Simulation summary

Measurements on NiCl2 (R-3m) find a volume of 20.31 Å³/atom (diffraction). With rVV10, we obtain for NiCl2 (P21/c) (remark: doubtful: it relaxed to a cell whose proportions differ from the given one's by over 8%) a cell volume per atom of 20.6 Å³/atom.

Calculations on Ba3 Mg5 Sb6 Zn1 (P31m, #157) with r2SCAN yield a cell volume per atom of 32.0 Å³/atom.